Computed values

Task: estimate the LDA result for spinel magnesium thiochromite.
Answer: magnetic moment 0.86 μ_B/atom

Q: What does PBE give for InSb (space group Cmcm)?
A: The volume per atom is 29.3 Å³/atom.
As measured, InSb (F-43m) has a volume of 33.98 Å³/atom (diffraction).

Q: What does PBE give for Li₂AuGe (space group F4̄3m, cubic) (-0.8% uniaxial strain along [001])?
A: The average DOS within approximately ±0.2 eV of the Fermi level is 0.264 states/eV per atom, the avg. Fermi velocity vF is 9.562 10⁵ m/s, the strain-induced change in total energy is 0.076 meV per atom and the applied uniaxial stress (σ > 0 for tension) is -0.219 GPa.

Task: estimate the PET-MAD-S 1.6+D3(BJ) (machine-learned potential) result for CaSe₂ (space group I4/mmm, tetragonal) (+3% uniaxial strain along [001]).
Answer: volume per atom 26.8 Å³/atom

Q: What does EAM (force field) give for WMo (space group Cmme) (+2% biaxial strain in the (010) plane, other dimensions held)?
A: The lowest optical phonon frequency at Γ (imaginary shown as negative) is 93.70 1/cm.

Task: estimate the r2SCAN result for Ca₂TiMoO₆ (space group P4/mmm, tetragonal) (remark: doubtful: it includes the strain energy of another functional's geometry).
Answer: ΔHf -2.96 eV atom⁻¹

Q: What does r2SCAN give for HfZr2TiSi8 (space group Amm2)?
A: The cell length a is 7.269 angstrom, the length of lattice vector b is 3.643 angstrom, the cell parameter along the c axis is 14.50 angstrom, the density ρ is 5.480 g/cc and the mean nearest-neighbour (NN) spacing is 2.540 angstrom.

Q: What does PET-OMat-S (machine-learned potential) give for InGa₂N₃ (space group Imm2, orthorhombic)?
A: The compression modulus is 147 GPa.